Calculated properties

In4AlGaAs6 in C222 was studied in PBE, where its length of lattice vector a equals 6.021 Å, its lattice parameter b equals 18.15 Å, its lattice parameter c equals 6.022 Å, its ρ_calc equals 5.074 g/cm3 and its average nearest-neighbor distance equals 2.587 Å.
Within MACE-MPA-0 (machine-learned potential), NaTmO2 in I41/amd (-1.5% biaxial strain in the (001) plane) is found to have a total energy per atom referenced to zero strain of 4.406 meV per atom and a direction-averaged in-plane stress σip (positive for tension) of -3.557 GPa.
BiTaSe4 in P-6m2 ((0001)-plane biaxial strain: +1.5%) was studied in PBE+D3(BJ), where its density of electronic states g(E) within roughly 0.2 eV on either side of the Fermi level equals 0.767 states/eV per atom, its total energy per atom referenced to zero strain equals 3.968 meV per atom and its direction-averaged in-plane stress σip (positive for tension) equals 1.763 GPa.
Within PBE, NaKTaNbO6 in R3 (remark: doubtful: it includes the strain energy of another functional's geometry) is found to have an E_f of -2.61 eV atom⁻¹.
layered LiRhO2 in R-3m was studied in PBE, where its Hill-averaged shear modulus GH equals 46.88 GPa, its aggregate Young's modulus Y (VRH) equals 123.9 GPa, its elastic stiffness c11 equals 239.9 GPa, its elastic stiffness c12 equals 104.8 GPa and its elastic stiffness c13 equals 61.85 GPa.
Experiment gives BPO4 (P3121) at ambient pressure a volume of 9.48 Å³/atom (diffraction). Within PBEsol, boron orthophosphate (BPO4) in P3_121 (at a pressure of 15 GPa) is found to have a volume of 8.5 A^3/atom.
When Mo2Se3Te (alloy, P63/mmc) is measured, the optical gap is 1.42 eV (1 layer, photoluminescence peak). Within PBE+D2, Mo2Se3Te in P3m1 (-2.25% biaxial strain in the (0001) plane) is found to have a computed energy band gap of 0.63 eV.
AlBNAs in P-6m2 was studied in PBE+D3(BJ), where its volume equals 14.9 A^3/atom.
SnSi2C3 in P3m1 was studied in r²SCAN, where its density of electronic states g(E) within roughly 0.2 eV on either side of the Fermi level equals 0.144 states/eV per atom.
As measured, SrSO3 (phase not stated) has a formation enthalpy of -1177 kJ/mol (298 K). Within SevenNet-l3i5 (machine-learned potential), strontium sulphite (SrSO3) in P2_1/m is found to have an E_f of -2.17 eV atom⁻¹.
ordered RbCl0.5Br0.5 in P4/mmm was studied in PBEsol, where its mean clamped-ion dielectric constant equals 2.753, its static refractive index n(0) averaged over directions equals 1.659 and its double refraction (ne − no) equals -0.006.
Within SevenNet-l3i5 (machine-learned potential), PtCrO2 in C2/m (under uniaxial strain of -3% in the [001] direction) is found to have a volume of 11.6 A^3/atom.
CdMn3Te4 in P-3m1 (spin polarisation off) was studied in vdW-DF-C09, where its density of electronic states g(E) within roughly 0.4 eV on either side of the Fermi level equals 1.046 states/eV per atom.
Li3Ag in Fm-3m was studied in PBE+D3, where its lowest Γ-point phonon frequency excluding acoustic modes (imaginary reported as negative) equals 187.1 1/cm.
Within SCAN, cubic perovskite cesium triiodogermanate (remark: doubtful: it includes the strain energy of another functional's geometry) is found to have an E_f of -1.06 eV atom⁻¹.
Within PET-OMat-S (machine-learned potential), NbWHf2O8 in Cm (remark: doubtful: it relaxed to a cell whose proportions differ from the given one's by over 8%; without LO-TO splitting) is found to have a highest optical phonon frequency at Γ of 755 1/cm.
Zr6Al2CO in C2/m (under biaxial strain of +2.4% in the (001) plane, other dimensions fixed) was studied in SevenNet-0 (machine-learned potential), where its total energy per atom referenced to zero strain equals 17.08 meV per atom and its direction-averaged in-plane stress σip (positive for tension) equals 6.014 GPa.
Within MACE-MPA-0 (machine-learned potential), BeZnSeTe in P3m1 is found to have a volume of 23.3 A^3/atom.
As measured, WMoS2Se2 (alloy, P63/mmc) has an optical gap of 1.74 eV (nanostructure, UV-Vis absorbance). WMoS2Se2 in P-6m2 (at 2 GPa) was studied in PBE+D3(BJ), where its computed energy band gap equals 0.60 eV.
Within r²SCAN, ordered HfSe1.25Te0.75 in Cm (Cm-type order, 50% pairs of dissimilar atoms) (remark: doubtful: it includes the strain energy of another functional's geometry) is found to have an energy per atom referenced to the Cm-ordered phase with 33% unlike pairs of -2.067 meV per atom.
VTa in P-3m1 was studied in rSCAN, where its density of electronic states g(E) within roughly 0.2 eV on either side of the Fermi level equals 1.448 states/eV per atom and its mean magnitude of the group velocity on the Fermi surface equals 2.503 10⁵ m/s.
Within LDA, PbAl2SnO6 in P4/mmm (fixed PbTi2SnO6 cell) is found to have a density of electronic states g(E) within roughly 0.2 eV on either side of the Fermi level of 0.352 states/eV per atom.
Sr8Sb4OH2 in I4/mmm was studied in MACE-MPA-0 (machine-learned potential), where its lowest Γ-point phonon frequency excluding acoustic modes (imaginary reported as negative) equals 31.89 1/cm.
TiAl2 in P-3m1 was studied in PBEsol, where its c-axis resistivity scaling figure of merit (ρ0λ) equals 10.05 10⁻¹⁶ Ω m².